DFT results

When Ge2HfO8Zr (C2/m, #12) is calculated with PBEsol, the formation energy is -2.6 eV per atom.
When C6H12Cl2HgN4Te3 (P-1, #2) is calculated with HSE06+D3, the theoretical lowest direct band-gap energy E_dir is 2.765 eV.
When CaZnGa3 (I-4m2) is calculated with PBEsol, the theoretical VBM–CBM gap is 0.0 eV.
When C16H12N8Te2 (P-1, #2) is calculated with rVV10, the lowest Γ-point phonon frequency excluding acoustic modes (imaginary reported as negative) is 40.52 cm⁻¹.
We ran LDA on Ge4Ru (P3121, #152) (remark: doubtful: the average over energy may be far from the value at the Fermi level itself, and can even change the other way) and found that its DOS within ~0.4 eV of E_F is 0.434 states/eV per atom.
We ran revPBE0 on Al5GaInP7 (R3m, #160) and found that its cell volume per atom is 21 Å³/atom.
We ran TASK on C6H13ClN2 (Cmc21) (at 1 GPa) (remark: doubtful) and found that its directional harmonic mean hole mass ⟨1/m_h*⟩⁻¹ is 6.943 m_e.
We ran SCAN+rVV10 on Cd6S2Se3Te (Cm, #8) (-0.8% (001) biaxial strain) and found that its theoretical VBM–CBM gap is 0.6 eV.
We ran OFR2 on TiNb6In (Amm2) and found that its DOS within ~0.2 eV of E_F is 0.962 states/eV per atom.
When HgLi2SSiTe3 (Cm, #8) is calculated with TASK (remark: doubtful), the directional harmonic mean hole mass ⟨1/m_h*⟩⁻¹ is 0.790 m_e.
Measurements on unstrained O3Y2 (Ia-3) find a volume of 14.91 Å³/atom (diffraction). We ran r2SCAN on Gd2S3-type O3Y2 (+1.6% (001) biaxial strain) and found that its cell volume per atom is 13 Å³/atom.
When GaPd5 (Pmmn, #59) is calculated with WC, the DOS within ~0.4 eV of E_F is 0.939 states/eV per atom.
When Pd6NiGa (P4/mmm) is calculated with r2SCAN, the cell volume per atom is 14 Å³/atom.
When CoO6Sr3V (R-3c, #167) is calculated with PBE+U, the formation energy is -2.7 eV per atom.
We ran LMBJ on Au2BiK4P (Amm2, #38) and found that its m_e* is 0.45 m_e.
We ran PET-OMAD-S (machine-learned potential) on Rh5Ti2Zn (I4/mmm, #139) and found that its cell volume per atom is 14 Å³/atom.
We ran r2SCAN on Pd7Cu (I4/mmm) (remark: without LO-TO splitting) and found that its highest-frequency Γ mode without LO–TO splitting is 226 cm⁻¹.
When Ni6PdPt (P-6m2, #187) (FM spin arrangement) is calculated with WC, the DOS within ~0.2 eV of E_F is 1.846 states/eV per atom, the spin polarisation near the Fermi level is -79.71 % and the largest single-site spin moment (m_max) is 0.727 μB.
We ran PBEsol on Fe3Mn2Ni2 (I4mm, #107) (-2% (110) biaxial strain) (remark: doubtful) and found that its cell volume per atom is 10 Å³/atom.
When C6H2F2N2O (P212121, #19) is calculated with rVV10, the formation energy is -0.2 eV per atom.
We ran PBEsol on B2Ga2P3Sb (R3m, #160) (+1.5% (0001) biaxial strain) and found that its theoretical VBM–CBM gap is 0.4 eV.
We ran PET-MAD-S 1.6 (machine-learned potential) on Ba2GeF8 (C2/m) and found that its formation energy is -3.6 eV per atom.
When Co7Nb2 (C2/m, #12) ((100) plane strained biaxially by +1.6%, remaining dimensions unchanged) is calculated with PBEsol, the net magnetization is 0.7 Bohr magnetons per atom.
When MoNb3Si2 (Fmm2, #42) is calculated with PBEsol, the formation energy is -0.6 eV per atom.